At the PBE level, Ag2 Au1 Cu1 Sn2 (P-3m1) shows a density of 10.04 g cm⁻³, a mean nearest-neighbour (NN) spacing of 2.907 Å, a unit-cell edge length a of 4.771 Å, a length of lattice vector c of 5.989 Å and a mean distance between the silver site and the 11 closest atoms of 3.042 Å.
At the HSE06 level, Si11 Sn1 (R3) (+4.5% biaxial strain in the (0001) plane, other dimensions held) shows a calculated band gap of 0.8 eV.
According to PET-MAD-S 1.6 (machine-learned potential), C1 Hf3 Mo3 N5 (P2/m) has a G$_{VRH}$ of 84.17 GPa, an E$_{VRH}$ of 227.2 GPa, a polycrystalline Poisson's ratio ν (Hill average) of 0.349, a v$_L$ (polycrystal) of 5.645 km s⁻¹, a polycrystalline shear wave velocity of 2.716 km s⁻¹ and a θ$_D$ from the mean sound velocity of 409.0 K.
At the PBEsol level, cubic Li3Bi (Fm-3m) shows an average volume per atom of 18 A^3/atom.
According to LAK, a nanosheet of In1 Sb1 Se1 Te2 (remark: doubtful) has an E$_{vac}$ − E$_{CBM}$ of 4.7 eV.
According to mBJ, RbCuMnS2 (I-4m2) (-4.5% biaxial strain in the (001) plane) has a maximum local spin moment of 4.240 μB.
According to PBEsol, RuNi2Si6 (P-3m1) has a density of 5.250 g cm⁻³, a mean nearest-neighbour (NN) spacing of 2.346 Å, a unit-cell edge length a of 3.853 Å, a length of lattice vector c of 9.522 Å and a mean distance between the ruthenium site and the 8 closest atoms of 2.405 Å.
At the HSE06@PBE level, ordered MoS$_{1.5}$Se$_{0.5}$ (Pmn2$_1$) shows a calculated band gap of 1.2 eV. Experiment gives MoS1.5Se0.5 (alloy, P63/mmc) an optical gap of 1.79 eV (1 layer, photoluminescence).
According to EAM (force field), CoCu3Al3 (R3m) (+2.4% biaxial strain in the (0001) plane, other dimensions held) (remark: doubtful: it relaxed to a cell whose proportions differ from the given one's by over 8%) has an E$_{strain}$ of 10.68 meV atom⁻¹ and a half-trace of the in-plane stress tensor (compression negative) of 5.122 GPa.
According to PBEsol, ordered MnSe$_{0.5}$Te$_{0.5}$ (Cm) (remark: doubtful) has an enthalpy of formation of -0.1 eV per atom.
At the PBE level, ordered LiCl$_{0.5}$I$_{0.5}$ (R-3m) (-1.2% biaxial strain in the (10-10) plane) shows a calculated smallest direct gap of 3.375 eV.
According to PBEsol, a nanosheet of ordered Ti$_{0.5}$Zr$_{0.5}$BiBr has a DOS spin polarization near E$_F$ of 10.35 % and a maximum local spin moment of 0.377 μB.